Calculated properties

Pd3Nb2 (Immm, orthorhombic)
functional: WC
electronic DOS in a window of about ±0.2 eV centered on the Fermi energy: 0.724 states/eV per atom

In4Ga3Sb7 (R3m)
functional: PET-OMAD-S (machine-learned potential)
G_Hill: 22.41 GPa
polycrystalline Young's modulus (Hill): 57.53 GPa
elastic stiffness c11: 77.80 GPa
elastic stiffness c12: 28.71 GPa
elastic stiffness c13: 25.52 GPa
elastic stiffness c33: 84.39 GPa

Sr2Ca2SbBiO (I4mm, tetragonal), +2% uniaxial strain along [001]
functional: GGA-PBEsol
cell volume per atom: 28 Å³/atom

MgCaSe2 (R3m, rhombohedral)
functional: PET-MAD-S 1.6 (machine-learned potential)
θ_D^el: 340.6 K

Ba5CaSr3Mg3 (Cmm2)
functional: GGA-PBEsol
compression modulus: 14 GPa

LaCuS2 (R-3m)
functional: r²SCAN
cell volume per atom: 30 Å³/atom
measured: LaCuS2 (P21/c): volume = 20.70 Å³/atom (diffraction)

CaSrCl2 (R-3m, rhombohedral)
functional: GGA-PBEsol
min. optical phonon freq. at Γ (imag. as negative): 63.40 cm^-1

CrTiN (P4/nmm, tetragonal)
functional: r²SCAN
electronic DOS in a window of about ±0.2 eV centered on the Fermi energy: 0.550 states/eV per atom

Na2H4O2BrI (Pmm2, orthorhombic)
functional: r²SCAN
ΔE_f: -1.3 eV/atom

CuScO2 (P-421m, tetragonal)
functional: GGA-PBEsol
cell volume per atom: 11 Å³/atom
measured: CuScO2 (P63/mmc): volume = 12.74 Å³/atom (290 K, diffraction)

NbTiN2 (Pmma, orthorhombic)
functional: PET-OMat-S (machine-learned potential)
compression modulus: 282 GPa

NiSi2 (Pnnm)
functional: MS-PBEl
calculated electronic band gap: 0.0 eV

ZnIr2Ga (Fm-3m)
functional: N12
electronic DOS in a window of about ±0.2 eV centered on the Fermi energy: 0.234 states/eV per atom
average band velocity magnitude at E_F: 9.967 10⁵ m/s

Zn4Sr3BaO8 (Pm, monoclinic)
functional: rigid-ion Morse (force field)
polycrystalline transverse sound velocity: 2.615 km s⁻¹
θ_D^el: 358.6 K

Zn4CsP2As (P4/mmm, tetragonal)
functional: r²SCAN
electron effective mass m*: 0.22 mₑ

β-GaSe (P63/mmc, hexagonal)
functional: HSE06+D3(BJ)
calculated electronic band gap: 1.7 eV
measured: band gap = 2.0 eV

YAlF6 (Fm-3m)
functional: SevenNet-0 (machine-learned potential)
cell volume per atom: 16 Å³/atom

CrNb3 (P4/mmm, tetragonal)
functional: GGA-PBEsol
min. optical phonon freq. at Γ (imag. as negative): 117.3 cm^-1

Al5PtCo (Cm, monoclinic)
functional: MACE-MPA-0 (machine-learned potential)
compression modulus: 118 GPa

L12 Pd3V, +2.25% uniaxial strain along [111]
functional: HSE
remark: not the ground state
electronic DOS in a window of about ±0.2 eV centered on the Fermi energy: 0.707 states/eV per atom
spin polarization near E_F: 35.15 %
largest single-site spin moment (m_max): 2.213 Bohr magnetons

PbSi3 (C2/m, monoclinic), on the lattice of GeSi3
functional: GGA-PBEsol
remark: without LO-TO splitting
maximum zone-center phonon frequency (no LO-TO splitting): 593 cm^-1

ScInGe2O7 (C2, monoclinic)
functional: SevenNet-0+D3(BJ) (machine-learned potential)
cell volume per atom: 13 Å³/atom

InPdMg2 (P4/mmm, tetragonal)
functional: PET-OMat-S (machine-learned potential)
cell volume per atom: 19 Å³/atom

AlSi (P21/m, monoclinic)
functional: r²SCAN
density ρ: 2.806 g cm⁻³
average nearest-neighbor distance: 2.541 angstrom
a: 3.861 angstrom
b: 3.448 angstrom
lattice parameter c: 5.179 angstrom
lattice parameter β (conventional cell): 109.0 degrees